DFT results

Calculations on AlB$_2$N$_3$ (space group Cmc2$_1$, #36) with GLLB-SC yield a computed E$_g$ of 7.01 eV.
Experiment gives ScLaO3 (Pnma) a band gap of 6.0 eV (onset of optical conductivity). With rSCAN, we obtain for ScLaO$_3$ (space group P3m1, #156) a computed E$_g$ of 4.04 eV.